orthorhombic hafnium niobium nitride HfNbN₂ (Pmmn) by HSE => atomic volume 11.1 Å³/atom
orthorhombic hafnium titanium silicide HfTiSi₂ (Amm2) by optB88-vdW => atomic volume 16.2 Å³/atom
monoclinic titanium tantalum vanadium carbide TiTaVC₂ (C2) by r²SCAN+SOC => atomic volume 12.0 Å³/atom
W2Pt3 (I4/mmm) by HSE => atomic volume 15.2 Å³/atom
monoclinic Cd₄SSe₃ (Pm), -1.6% biaxial strain in the (001) plane by GGA-PBEsol => atomic volume 26.8 Å³/atom
tetragonal ZrAuZn intermetallic (I4mm) by r²SCAN => atomic volume 17.8 Å³/atom
tetragonal calcium gold silicide CaAuSi (P4/nmm) by GGA-PBEsol => atomic volume 21.1 Å³/atom
gamma-TiAl by DFT-LDA => atomic volume 15.3 Å³/atom
rhombohedral Ga₄AsSb₃ (R3m) by HSE => atomic volume 27.4 Å³/atom
hexagonal molybdenum nitride MoN₂ (P6₃/mmc) by mBEEF => atomic volume 9.4 Å³/atom
orthorhombic MgHg₂ZnTe₂S₂ (Fmm2) by PET-OMat-S (machine-learned potential) => atomic volume 28.9 Å³/atom
monoclinic Ge₂Bi₂Te₃Se₃ (Cm) by rVV10 => atomic volume 32.0 Å³/atom
monoclinic NaZnSO₄F (C2/c) by BEEF-vdW => atomic volume 12.3 Å³/atom
cubic CdO₂ by r²SCAN => atomic volume 12.5 Å³/atom
trigonal Sn₃Pt₂S₈Se₂ (P3m1), -1.5% uniaxial strain along [11-20] by optPBE-vdW => atomic volume 22.9 Å³/atom
L10 FePt (P4/mmm) by DFT-LDA => atomic volume 13.0 Å³/atom [expt.: volume 13.70 Å³/atom (diffraction)]
hexagonal MnGeN₂ (P6₃/mmc) by PET-OMat-S (machine-learned potential) => atomic volume 10.9 Å³/atom
Fe3GaSi2 (P6/mmm) by HSE => atomic volume 14.1 Å³/atom
orthorhombic CdB₂C₂ (Pnnm) by PET-OMat-S (machine-learned potential) => atomic volume 11.4 Å³/atom
CS14 (R-3m), at 3 GPa by rVV10 => atomic volume 22.1 Å³/atom [expt.: CS14 (R-3m) at ambient pressure: volume 25.30 Å³/atom (diffraction)]
Ti2Ta2C3 (C2/m) by r²SCAN => atomic volume 12.0 Å³/atom
cubic HfCu₃ intermetallic (Pm-3m) by rSCAN => atomic volume 14.4 Å³/atom
trigonal ScMn₃Pb₂ intermetallic (P-3m1) by GGA-PBEsol (remark: not the ground state) => atomic volume 17.9 Å³/atom
Z phase (TaCrN), -0.5% biaxial strain in the (100) plane by MACE-MPA-0 (machine-learned potential) => atomic volume 11.1 Å³/atom
AlP (P42/mnm) by r²SCAN-L => atomic volume 21.2 Å³/atom
monoclinic gallium indium arsenide GaIn₃As₄ (P2/m) by HSE => atomic volume 22.2 Å³/atom
hexagonal Ni₂PdSn intermetallic (P6₃/mmc) by HSE => atomic volume 14.3 Å³/atom
tetragonal palladium nickel silicide PdNiSi (P4₂/mmc) by GGA-PBEsol => atomic volume 13.7 Å³/atom
Ca2SnTe3 (Immm), +2% uniaxial strain along [010] by PET-OMAD-S (machine-learned potential) => atomic volume 31.9 Å³/atom
HfZr3Ga4Sb4 (I4mm) by HSE => atomic volume 21.6 Å³/atom
hexagonal V₃Mo₃Ge₂Si (P-62m) by GGA-PBEsol => atomic volume 14.2 Å³/atom
CsI2Cl (R-3m) by DFT-LDA => atomic volume 38.4 Å³/atom